DFT results

In experiments on unstrained WP2 (Cmc21), the band gap is 0 eV (a metal, no gap). SCAN gives α-WP2 (+1.2% uniaxial deformation along [001]) a calculated bandgap energy of 0.00 eV.
PBEsol predicts that TiHf2C2N (space group I4mm) has a calculated bandgap energy of 0.00 eV.
mBJ predicts that Pb2BiTaO6 (space group Amm2) has a calculated bandgap energy of 2.73 eV.
r2SCANh gives GeSi5 (space group I-4m2) (-1.5% isotropic strain within the (110) plane) a calculated bandgap energy of 1.01 eV.
Measurements on GaSb (P63mc) find a band gap of 0.84 eV (nanostructure, monochromated valence EELS onset). r2SCAN predicts that wurtzite GaSb (space group P63mc) has a calculated bandgap energy of 0.39 eV.
PW91+SOC predicts that a nanosheet of SnS2 has a calculated bandgap energy of 1.55 eV.
PBEsol gives Zn2SSe (space group P3m1) a calculated bandgap energy of 1.46 eV.
Measurements on NbTe2 (phase not stated) find a band gap of 0 eV (metallic, no gap). PBE gives 1T-NbTe2 (space group P-3m1) a calculated bandgap energy of 0.00 eV.
PBE gives Pt3NiSi4 (space group Pm) (-0.5% isotropic strain within the (001) plane) a calculated bandgap energy of 0.00 eV.
HSE06 gives SnCdO2 (space group Pm) (1.5 GPa) a calculated bandgap energy of 0.57 eV.
Measurements on ZnSe (F-43m) find a band gap of 2.7 eV (p-type). PBE predicts that zinc-blende ZnSe (space group F-43m) ((111)-plane biaxial strain: +2%, cell clamped out of plane) has a calculated bandgap energy of 0.93 eV.
PBE predicts that ZrNb3C2N2 (space group Pm) has a calculated bandgap energy of 0.00 eV.
LDA gives Al3PAsSb (space group P3m1) a calculated bandgap energy of 0.39 eV.
GW (G0W0 from PBE) gives ordered Ga0.5Al0.5Sb (space group P3m1) a calculated bandgap energy of 0.64 eV.
Experiment gives AlAs (phase not stated) a band gap of 2.2 eV (at 0 or 4 K). LDA (VWN) predicts that wurtzite AlAs (space group P63mc) has a calculated bandgap energy of 1.61 eV.
HSE06 gives Ca2In2O5 (space group Ima2) a calculated bandgap energy of 2.38 eV.